According to HSE06, ordered GaSb$_{0.2}$As$_{0.8}$ in I$\bar{4}$ (remark: without LO-TO splitting) has a highest-frequency Γ mode without LO–TO splitting of 263 cm^-1.
According to r2SCAN+D3(BJ), Ag2 F5 O1 P1 in Imm2 has a mean high-frequency relative permittivity of 2.281 and a long-wavelength refractive index n$_∞$ averaged over polarisation directions of 1.510.
According to r²SCAN, Ga5P3Sb2 in Imm2 has a lowest q = 0 optical phonon frequency ν$_{opt}$ (minus sign if imaginary) of 54.27 cm^-1, an orientation-averaged phonon thermal conductivity at 300 K of 20.08 W m⁻¹ K⁻¹ and an isotropic average of the lattice thermal conductivity tensor at 300 K in the absence of isotopic disorder of 20.66 W m⁻¹ K⁻¹.
According to r²SCAN, Ba1 F1 Na1 Se1 in P4/nmm has a static relative permittivity of 10.
At the MACE-MPA-0 (machine-learned potential) level, Mn2B in I4/mcm (+2% biaxial strain in the (100) plane) shows an average volume per atom of 9 Å^3/atom. Experiment gives unstrained Mn2B (I4/mcm) a volume of 9.29 Å³/atom (diffraction).
At the HSE06 level, ZnAlBO4 in I-4 (+1.6% biaxial strain in the (001) plane, other dimensions held) shows a calculated direct band gap of 6.103 eV.
According to LDA, ordered Cs$_{0.5}$Rb$_{0.5}$GaO$_2$ in I$\bar{4}$ has a hole effective mass (harmonic mean over directions) of 2.038 m_0.
According to PET-OMAD-S (machine-learned potential), As1 Ga3 P2 in C222 has an orientation-averaged phonon thermal conductivity at 300 K of 29.57 W m⁻¹ K⁻¹ and an isotropic average of the lattice thermal conductivity tensor at 300 K in the absence of isotopic disorder of 30.25 W m⁻¹ K⁻¹.
According to HSE06, K2LiF3 in C2/c has a calculated band gap of 7.7 eV.
At the PBEsol level, O3 Sn1 Sr1 in Imma (strained +6.75% in shear between [001] and [100]) shows a static relative permittivity of 19. As measured, unstrained O3 Sn1 Sr1 (perovskite, Pnma) has a static permittivity of 18 (ceramic, 293 K, at 1 MHz).
At the r²SCAN level, In1 Mo2 O8 Sc1 in P$\bar{3}$m1 (in the InAlMo$_2$O$_8$ lattice) (remark: without LO-TO splitting) shows a highest-frequency Γ mode without LO–TO splitting of 1036 cm^-1.
At the PET-OMat-S (machine-learned potential) level, Co2 Ru1 W1 in P4/mmm shows a bulk modulus of 256 GPa.
At the HSE06+BSE level, TlSbF4 in C2 (on the lattice of TlAsF4) shows a binding energy of the first direct exciton of 0.861 eV, a first bright exciton energy E$_X$ of 4.007 eV and a RI at 589 nm (incl. excitons) of 2.009.
According to r²SCAN, Cu1 Sc1 Te2 in R3m has a calculated direct band gap of 1.035 eV.
At the LDA level, SOF2 in P1 (remark: without LO-TO splitting) shows a highest-frequency Γ mode without LO–TO splitting of 1237 cm^-1.
According to r2SCAN+D3(BJ), Cs2Cd2OSe2 in C2/m has an enthalpy of formation of -1.2 eV per atom.